DFT results

fluorite-type niobium dihydride (Fm-3m, no. 225); DFT (r2SCAN); N(E) within ~0.2 eV of E$_{F}$ 0.318 states/eV per atom; average Fermi velocity 5.632 10⁵ m/s
tetragonal cobalt iridium silicide CoIr$_{2}$Si$_{6}$ (I4/mmm, no. 139); DFT (LDA); N(E) within ~0.2 eV of E$_{F}$ 0.349 states/eV per atom
trigonal tantalum tungsten nitride TaWN$_{2}$ (P3m1, no. 156), uniaxial [0001] strain of +1%; DFT (PBE); N(E) within ~0.2 eV of E$_{F}$ 0.804 states/eV per atom; average Fermi velocity 2.591 10⁵ m/s; E(ε) − E(0) 1.278 meV atom⁻¹; uniaxial stress σ (positive in tension) 2.952 GPa
hexagonal indium aluminum telluride InAlTe$_{3}$ (P6$_{3}$/mmc, no. 194), pressure: 6 GPa; DFT (PBE) (remark: doubtful); N(E) within ~0.2 eV of E$_{F}$ 0.129 states/eV per atom
orthorhombic intermetallic RuCoNi$_{2}$Al$_{5}$ (Pmm2, no. 25), pressure: 4 GPa; DFT (PBEsol); N(E) within ~0.2 eV of E$_{F}$ 0.790 states/eV per atom; electron spin polarization in an energy window around E$_{F}$ -14.72 %
VMnP (P4/nmm); DFT (PBEsol); N(E) within ~0.2 eV of E$_{F}$ 0.791 states/eV per atom; electron spin polarization in an energy window around E$_{F}$ -27.59 %; max. atomic spin moment m$_{s}$ 1.464 μB
hexagonal PtBi (platinum monobismuthide) (P6$_{3}$/mmc, no. 194), same cell size and shape as PtSn; DFT (r2SCAN); N(E) within ~0.2 eV of E$_{F}$ 0.404 states/eV per atom; average Fermi velocity 9.175 10⁵ m/s
hexagonal intermetallic WMoCo$_{6}$ (P-6m2, no. 187); DFT (PBE); N(E) within ~0.2 eV of E$_{F}$ 0.720 states/eV per atom; electron spin polarization in an energy window around E$_{F}$ -7.53 %; max. atomic spin moment m$_{s}$ 0.367 μB
rhombohedral AuInSSe (R3m, no. 160), pressure: 2 GPa; DFT (PBE); N(E) within ~0.2 eV of E$_{F}$ 0.473 states/eV per atom; average Fermi velocity 5.394 10⁵ m/s
orthorhombic zirconium platinum silicide ZrPtSi$_{2}$ (Pmn2$_{1}$, no. 31), (001)-plane biaxial strain: +2.4%; DFT (PBEsol); N(E) within ~0.2 eV of E$_{F}$ 0.298 states/eV per atom; E(ε) − E(0) 15.72 meV atom⁻¹; mean in-plane normal stress in the tension-positive convention 6.537 GPa
trigonal tantalum vanadium nitride TaVN$_{2}$ (P3m1, no. 156); LAK; N(E) within ~0.2 eV of E$_{F}$ 0.304 states/eV per atom; average Fermi velocity 3.055 10⁵ m/s
hexagonal WPF (P-6m2, no. 187); DFT (LDA); N(E) within ~0.2 eV of E$_{F}$ 0.922 states/eV per atom
cubic intermetallic AuBe (P2$_{1}$3, no. 198); DFT (PBEsol); N(E) within ~0.2 eV of E$_{F}$ 0.232 states/eV per atom
trigonal InBSb$_{2}$ (P3m1, no. 156); DFT (PBE); N(E) within ~0.2 eV of E$_{F}$ 0.271 states/eV per atom; average Fermi velocity 4.260 10⁵ m/s
cubic zirconium titanium nitride Zr$_{3}$TiN$_{4}$ (Pm-3m, no. 221); DFT (r2SCAN); N(E) within ~0.2 eV of E$_{F}$ 0.392 states/eV per atom; Voigt–Reuss–Hill shear modulus 164.6 GPa; VRH-averaged elastic modulus E 409.5 GPa; elastic tensor component C$_{11}$ 556.6 GPa; elastic tensor component C$_{12}$ 122.2 GPa; elastic tensor component C$_{44}$ 136.5 GPa
monoclinic Pt$_{2}$Ni$_{2}$SiGe$_{3}$ (Pm, no. 6), (010)-plane biaxial strain: -1.5%; WC; N(E) within ~0.2 eV of E$_{F}$ 0.312 states/eV per atom
hexagonal vanadium disilicide, (10-10)-plane biaxial strain: -4.5%; DFT (LDA); N(E) within ~0.2 eV of E$_{F}$ 0.503 states/eV per atom; E(ε) − E(0) 86.04 meV atom⁻¹; mean in-plane normal stress in the tension-positive convention -27.05 GPa
hexagonal TaSe$_{2}$ (tantalum(IV) selenide) (P6$_{3}$/mmc, no. 194), (0001) biaxial strain, ε$_{∥}$ = +1.5%, ε$_{⊥}$ = 0; DFT (PBE); N(E) within ~0.2 eV of E$_{F}$ 0.824 states/eV per atom
CaCuOS (Pmmm); DFT (PBE) (remark: doubtful); N(E) within ~0.2 eV of E$_{F}$ 0.251 states/eV per atom
manganese aluminium boride MAB phase (Cmmm, no. 65); DFT (r2SCAN); N(E) within ~0.2 eV of E$_{F}$ 0.326 states/eV per atom; electron spin polarization in an energy window around E$_{F}$ 64.14 %; max. atomic spin moment m$_{s}$ 0.542 μB [experiment: ordered moment = 0.71 μB (for Mn, at 1.6 K, by neutron diffraction)]
orthorhombic CuSbF$_{4}$ (Cmmm, no. 65), pressure: 8 GPa; optB88-vdW (remark: doubtful); N(E) within ~0.2 eV of E$_{F}$ 0.492 states/eV per atom
hexagonal intermetallic Pd$_{2}$CuBi (P-6m2, no. 187); optB88-vdW; N(E) within ~0.2 eV of E$_{F}$ 0.421 states/eV per atom; average Fermi velocity 6.730 10⁵ m/s
tetragonal barium zirconium niobium oxide Ba$_{2}$ZrNbO$_{6}$ (P4/mmm, no. 123), uniaxial [100] strain of +2%; DFT (PBE); N(E) within ~0.2 eV of E$_{F}$ 0.233 states/eV per atom; E(ε) − E(0) 4.259 meV atom⁻¹; uniaxial stress σ (positive in tension) 4.558 GPa
tetragonal intermetallic CrFePtNi (P4mm, no. 99); DFT (PBEsol); N(E) within ~0.2 eV of E$_{F}$ 0.989 states/eV per atom; average Fermi velocity 2.679 10⁵ m/s; electron spin polarization in an energy window around E$_{F}$ -14.65 %; max. atomic spin moment m$_{s}$ 2.729 μB
tetragonal intermetallic MnFePt$_{6}$ (P4/mmm, no. 123); r2SCAN+rVV10; N(E) within ~0.2 eV of E$_{F}$ 0.629 states/eV per atom; electron spin polarization in an energy window around E$_{F}$ 6.83 %; max. atomic spin moment m$_{s}$ 4.083 μB
tetragonal CuO (copper monoxide) (P4$_{2}$/mmc, no. 131), (001)-plane biaxial strain: -1.5%; DFT (PBE); N(E) within ~0.2 eV of E$_{F}$ 0.577 states/eV per atom; average Fermi velocity 2.851 10⁵ m/s; E(ε) − E(0) 4.393 meV atom⁻¹
orthorhombic intermetallic La$_{2}$Co$_{3}$ (Cmce, no. 64), (001)-plane biaxial strain: -1%; DFT (PBEsol); N(E) within ~0.2 eV of E$_{F}$ 0.943 states/eV per atom; electron spin polarization in an energy window around E$_{F}$ -30.34 %; E(ε) − E(0) 0.736 meV atom⁻¹; mean in-plane normal stress in the tension-positive convention -0.754 GPa
trigonal intermetallic MnPtCu (P3m1, no. 156); revPBE (remark: not the ground state); N(E) within ~0.2 eV of E$_{F}$ 0.777 states/eV per atom; average Fermi velocity 4.051 10⁵ m/s; electron spin polarization in an energy window around E$_{F}$ -34.78 %; max. atomic spin moment m$_{s}$ 3.374 μB
orthorhombic intermetallic FeCoPtNi (Pmmm, no. 47), (010)-plane biaxial strain: -1.2%; DFT (LDA); N(E) within ~0.2 eV of E$_{F}$ 0.776 states/eV per atom; average Fermi velocity 3.589 10⁵ m/s; electron spin polarization in an energy window around E$_{F}$ -32.34 %; max. atomic spin moment m$_{s}$ 2.784 μB
tetragonal InSb (indium monoantimonide) (P4/mmm, no. 123); RPBE; N(E) within ~0.2 eV of E$_{F}$ 0.538 states/eV per atom; average Fermi velocity 9.151 10⁵ m/s
orthorhombic intermetallic CoNiAl$_{2}$ (Cmmm, no. 65), (001) biaxial strain, ε$_{∥}$ = +1%, ε$_{⊥}$ = 0; DFT (PBEsol); N(E) within ~0.2 eV of E$_{F}$ 0.625 states/eV per atom; E(ε) − E(0) 2.652 meV atom⁻¹; mean in-plane normal stress in the tension-positive convention 3.786 GPa
rhombohedral Li$_{2}$Cd$_{2}$NP (R3m, no. 160), under +3% shear between [0001] and [11-20]; DFT (PBEsol); N(E) within ~0.2 eV of E$_{F}$ 0.056 states/eV per atom; E(ε) − E(0) 1.846 meV atom⁻¹; shear stress τ 1.278 GPa